Calculated properties

[HSE06 hybrid DFT] Cs3CrF6 (Fm-3m): computed band gap = 5.98 eV
[DFT (PBEsol)] NpAu₂Si₂(100) (I4/mmm), film 8.3 angstroms in thickness: mean distance to the nearest neighbour = 2.536 Å, distance between the film's outermost nuclei = 6.392 Å, shortest distance between two atoms = 2.301 Å
[r2SCAN meta-GGA] K4MgCdSn2 (P-6m2): volume = 36.2 Å³ per atom
[PET-OMat-S (machine-learned potential)] Mn₃Si₂ (R3̄m): formation energy = -0.27 eV per atom
[SevenNet-l3i5 (machine-learned potential)] La₃SbO₃ (P1̄), point defect Si_Sb, 1 of 4 replaced: substitution energy = 1.90 eV
[r2SCAN meta-GGA] Pb₄SnSe₂Te₃(100) (I4mm), film 4.4 angstroms in thickness: ionization potential = 4.86 eV
[DFT (PBEsol)] PtAuAg₂(110) (Pmm2), film 9.2 angstroms in thickness: surface energy = 1.19 J/m²
[PBEsol+DMFT] KAgRuCl₆ (P312): largest lasting moment of a d shell in the paramagnet = 1.755 μB, largest instantaneous moment of a d shell = 2.128 μB
[DFT-LDA] AgCuO₂(010) (P2₁/c), film 4.9 angstroms in thickness (remark: doubtful: it includes the strain energy of another functional's geometry): surface energy = 1.14 J/m²
[SOGGA] La₃GeS₂ (P3̄m1): density of states within about 0.2 eV of the Fermi level = 0.453 states/eV per atom
[r2SCAN+rVV10] Mg₂SeI₂ (R3̄m), sheet, 3-layer: ionization potential = 6.42 eV
[PET-OMat-S (machine-learned potential)] MgNi₂P₂ (I4/mmm), point defect Co_Ni, 1 of 10 replaced: substitution energy = -0.08 eV
[PBEsol+D3(BJ)] CdZnSSe (Pmm2): computed widest gap near the Fermi level = 1.210 eV, computed gap between filled and empty levels = 1.210 eV [observed: Cd0.5Zn0.5S0.5Se0.5 (wurtzite, P63mc): band gap = 2.43 eV (film, 300 K, optical transmission)]
[HSE06 hybrid DFT] CaAg₂Zn₂ (I4/mmm): density of states within about 0.4 eV of the Fermi level = 0.365 states/eV per atom
[HISS] BaMnAs₂O₈(100) (C2/m), film 12.1 angstroms in thickness (remark: not the ground state): computed band gap = 2.81 eV
[HISS] Cd₃SnSe₄(100) (I4̄2m), film 15.6 angstroms in thickness: electron affinity = 4.93 eV
[BLYP] Na3BrI2 (I4/mmm), (110) surface, 12.6 Å film: computed smallest direct gap = 3.832 eV
[DFT (PBEsol)] Au₂Cu₃Al₂(001) (C2/m), film 18.9 angstroms in thickness: density of states within about 0.2 eV of the Fermi level = 0.325 states/eV per atom
[HSE06 hybrid DFT] Ti4InSiC2 (P-6m2), B substituting for C, 1 in 8: density of states within about 0.4 eV of the Fermi level = 0.290 states/eV per atom
[r2SCAN+SOC] Hf₆GaBi₂ (P6̄2m), point defect Hf_Bi⁰, 27-atom supercell, referenced to the pure elements (remark: doubtful: it includes the strain energy of another functional's geometry): formation energy = 2.40 eV
[WC] Ag₂TlAsS₄(010) (I222), film 10.1 angstroms in thickness (remark: doubtful: it includes the strain energy of another functional's geometry): surface energy = 0.20 J/m²
[rVV10] W₂S₃Se (Pc): volume = 19.3 Å³ per atom
[r2SCAN meta-GGA] beta-UCdO₄, point defect V_O⁰ (3-fold site), supercell size: 24 atoms: computed widest gap near the Fermi level = 1.674 eV, computed gap between filled and empty levels = 0.139 eV
[HSE06 hybrid DFT] AgZn₂ (P6₃/mmc): computed band gap = 0.00 eV
[r2SCAN meta-GGA] SnSiGe₂ (P4̄m2), point defect Ge_Si⁰, 32-atom supercell, referenced to the pure elements: formation energy = -0.09 eV
[r2SCAN meta-GGA] MgLaNi₂As₂(112̄0) (P3̄m1), film 8.2 angstroms in thickness: mean distance to the nearest neighbour = 2.494 Å, distance between the film's outermost nuclei = 6.389 Å, shortest distance between two atoms = 2.325 Å
[vdW-DF-cx] IrPtSn₄(101) (P4/mmm), film 14.8 angstroms in thickness: work function = 4.38 eV
[HSE06 hybrid DFT] TiSi (titanium monosilicide) (Cmcm), (010)-oriented surface, film 18.6 angstroms in thickness: work function = 3.47 eV
[r2SCAN meta-GGA] Sc₄ZrZn(110) (P4/mmm), film 6.8 angstroms in thickness: work function = 3.23 eV
[MACE-MPA-0 (machine-learned potential)] NiSn (P6/mmm): formation energy = -0.24 eV per atom [observed: NiSn (phase not stated): formation enthalpy = -62.7 kJ/mol (298 K)]
[WC] Co₂PtNi₄(100) (Imm2), film 5.1 angstroms in thickness: density of states within about 0.2 eV of the Fermi level = 1.483 states/eV per atom, spin polarisation near the Fermi level = -77.88 %, largest spin moment on one atom = 2.040 μB
[r2SCAN+D3(BJ)] TeSe2 (R-3m), sheet, 5 layers: cleavage energy = 0.36 J/m²